Simulation summary

According to DFT (r2SCAN), the Mo-Pt-Ni compound Mo6PtNi [P4/mmm] has an a of 3.914 Å and a c of 7.746 Å. According to hybrid DFT (HSE06), FeSi4As3P [P1] has an a of 4.997 Å, a length of lattice vector b of 5.682 Å, a c of 6.231 Å, a D_calc of 4.543 g/cm³, a mean NN distance of 2.284 Å and a mean P–neighbor distance (4 nearest neighbors) of 2.322 Å. At the DFT (r2SCAN) level, the In-Bi compound InBi [I4/m] shows an a of 12.16 Å and a c of 3.282 Å. At the DFT (r2SCAN) level, a substitutional cadmium impurity at the tin site (Cd_Sn) (site 1 of 2) in Pd-Ag-Sn compound Pd12AgSn3 [P4/mmm] (substituted fraction x = 1/6) shows an a of 4.029 Å, a c of 15.63 Å, an average nearest-neighbor distance at the 12-coordinate dopant site of 2.843 Å and a change in cell volume per atom of -0.181 %. At the DFT-PBEsol level, Zr substituting for Ti (site 1 of 2) in HfTi2Cr2N5 [R3m] (1 in 8) shows an a of 3.035 Å, a c of 35.95 Å, an average nearest-neighbor distance at the 6-coordinate dopant site of 2.196 Å and a change in cell volume per atom of 1.418 %. At the DFT (r2SCAN) level, the Y-Pt-Ni compound Y3PtNi8 [Cm] shows an a of 8.557 Å, a length of lattice vector b of 4.940 Å and a c of 8.603 Å. According to r2SCAN+rVV10, CrPd2O6 [C2/m] has an a of 12.23 Å, a length of lattice vector b of 2.983 Å, a c of 5.526 Å, a D_calc of 5.978 g/cm³, a mean NN distance of 1.959 Å and a lattice angle β of the conventional cell of 95.89 °. According to r2SCAN+D3(BJ), zirconium niobium selenide (ZrNbSe4) [P2/m] has an a of 6.186 Å, a length of lattice vector b of 3.617 Å, a c of 6.298 Å, a D_calc of 5.893 g/cm³, a mean NN distance of 2.623 Å and a lattice angle β of the conventional cell of 90.15 °. According to DFT (r2SCAN), NbMo2SiC4 [P3m1] has an a of 3.235 Å and a c of 11.07 Å. At the DFT (r2SCAN) level, a substitutional gold impurity at the platinum site (Au_Pt) (site 1 of 3) in Pt-Ni-Cu compound Pt5Ni3Cu8 [C2/m] (substituted fraction x = 1/15) shows an a of 8.583 Å, a length of lattice vector b of 2.683 Å, a c of 17.98 Å, an average nearest-neighbor distance at the 12-coordinate dopant site of 2.670 Å and a change in cell volume per atom of 0.343 %. At the DFT-PBEsol level, a substitutional cobalt impurity at the palladium site (Co_Pd) (site 3 of 4) in Pt-Pd-Ni compound Pt4Pd7Ni [P-3m1] (dopant: Co, 14.3%) shows an a of 2.714 Å, a c of 26.58 Å, an average nearest-neighbor distance at the 12-coordinate dopant site of 2.610 Å and a change in cell volume per atom of -1.979 %. At the DFT (r2SCAN) level, ordered Sn0.1Si0.9 [Cm] shows an a of 6.797 Å, a length of lattice vector b of 19.64 Å and a c of 3.919 Å. At the DFT (r2SCAN) level, a substitutional hydrogen impurity at the nitrogen site (H_N) in antiperovskite Mn4N (substituted fraction x = 1/7) shows an a of 3.982 Å, an average nearest-neighbor distance at the 6-coordinate dopant site of 1.964 Å and a change in cell volume per atom of -0.271 %. According to hybrid DFT (HSE06), a substitutional zirconium impurity at the calcium site (Zr_Ca) in brownmillerite-type Ca2Al2O5 (substituted fraction x = 1/8) has an a of 14.18 Å, a length of lattice vector b of 5.417 Å, a c of 5.269 Å, an average nearest-neighbor distance at the 7-coordinate dopant site of 2.389 Å and a change in cell volume per atom of -0.364 %. At the DFT (r2SCAN) level, a substitutional molybdenum impurity at the indium site (Mo_In) in indium arsenide (InAs) (substituted fraction x = 1/16) shows an a of 6.092 Å, an average nearest-neighbor distance at the 4-coordinate dopant site of 2.451 Å and a change in cell volume per atom of -0.695 %. At the hybrid DFT (HSE06) level, CdHgS2 [I-42d] shows an a of 5.900 Å, a c of 11.82 Å, a D_calc of 6.086 g/cm³, a mean NN distance of 2.553 Å and a shortest interatomic distance of 2.548 Å. According to DFT (r2SCAN), a substitutional sulfur impurity at the nitrogen site (S_N) in Ba3NiN2O [P4/mmm] (substituted fraction x = 1/8) has an a of 4.092 Å, a c of 9.276 Å, a mean distance between the dopant and the closest atom of 2.108 Å and a change in cell volume per atom of 3.484 %. According to hybrid DFT (HSE06), a substitutional indium impurity at the aluminum site (In_Al) in magnesium aluminum oxide (MgAl2O4) [Cmcm] (substituted fraction x = 1/12) has an a of 2.803 Å, a length of lattice vector b of 9.258 Å, a c of 9.455 Å, an average nearest-neighbor distance at the 6-coordinate dopant site of 2.104 Å and a change in cell volume per atom of 3.241 %. At the DFT (r2SCAN) level, Mg substituting for In in spinel CdIn2O4 [Fd-3m] (6.25% Mg) shows an a of 9.175 Å, an average nearest-neighbor distance at the 6-coordinate dopant site of 2.130 Å and a change in cell volume per atom of -0.839 %. According to DFT-PBEsol, a substitutional potassium impurity at the strontium site (K_Sr) in strontium titanium oxide (Sr6TiO8) [Fm-3m] (substituted fraction x = 1/12) has an a of 9.983 Å, an average nearest-neighbor distance at the 6-coordinate dopant site of 2.614 Å and a change in cell volume per atom of 0.864 %. According to DFT-PBEsol, a substitutional nitrogen impurity at the oxygen site (N_O) (site 2 of 3) in uranium cadmium oxide (UCd2O5) [C2/c] (substituted fraction x = 1/20) has an a of 11.53 Å, a length of lattice vector b of 5.478 Å, a c of 7.903 Å, an average nearest-neighbor distance at the 3-coordinate dopant site of 2.213 Å and a change in cell volume per atom of 0.069 %. According to DFT (r2SCAN), a substitutional phosphorus impurity at the tellurium site (P_Te) in tetragonal InTe [I4/mcm] (substituted fraction x = 1/16) has an a of 8.472 Å, a c of 7.189 Å, an average nearest-neighbor distance at the 2-coordinate dopant site of 2.586 Å and a change in cell volume per atom of -2.926 %. According to hybrid DFT (HSE06), α-SnS [Pnma] has an a of 11.38 Å, a length of lattice vector b of 3.962 Å and a c of 4.497 Å. As measured, SnS (Pnma) has a = 11.188, b = 3.977, c = 4.318 Å (295 K, powder XRD, on the paper's own axes). According to DFT (r2SCAN), a substitutional iridium impurity at the germanium site (Ir_Ge) in Cu2GeTe3 [Cm] (substituted fraction x = 1/5) has an a of 7.302 Å, a length of lattice vector b of 12.56 Å, a c of 4.282 Å, an average nearest-neighbor distance at the 4-coordinate dopant site of 2.541 Å and a change in cell volume per atom of -1.263 %. At the DFT (r2SCAN) level, calcium manganese selenide (Ca5MnSe6) [C2/m] shows an a of 7.174 Å, a length of lattice vector b of 12.43 Å and a c of 7.172 Å. According to DFT (r2SCAN), potassium lithium sulfide (KLiS) [P6_3/mmc] has an a of 4.195 Å and a c of 8.953 Å. At the hybrid DFT (HSE06) level, BaSrSe2O6 [R-3] shows an a of 5.860 Å and a c of 18.29 Å. At the DFT (r2SCAN) level, Ti3VC3N [Cm] shows an a of 5.219 Å, a length of lattice vector b of 3.013 Å, a c of 9.958 Å, a D_calc of 5.268 g/cm³, a mean NN distance of 2.113 Å and a mean V–neighbor distance (6 nearest neighbors) of 2.099 Å. According to DFT (r2SCAN), osmium ruthenium phosphide (OsRuP4) [P2/m] has an a of 5.107 Å, a length of lattice vector b of 2.922 Å, a c of 5.906 Å, a D_calc of 7.823 g/cm³, a mean NN distance of 2.279 Å and a lattice angle β of the conventional cell of 90.06 °. According to DFT-PBEsol, a (100)-oriented slab of Mg-Ru-Sn compound Mg2Ru2Sn (thickness ≈ 10 Å, indices referred to the ordered cell) has an a of 4.156 Å, a length of lattice vector b of 6.576 Å, a mean NN distance of 2.562 Å and a vertical distance between the top and bottom atoms of 8.477 Å. According to DFT (r2SCAN), K2TeI4 [I4/mmm] has an a of 8.346 Å and a c of 9.065 Å. At the DFT (r2SCAN) level, I substituting for S in HgTl4S2 [P-1] (1 in 10) shows an a of 4.052 Å, a length of lattice vector b of 7.254 Å, a c of 8.827 Å, an average nearest-neighbor distance at the 6-coordinate dopant site of 3.348 Å and a change in cell volume per atom of 0.306 %.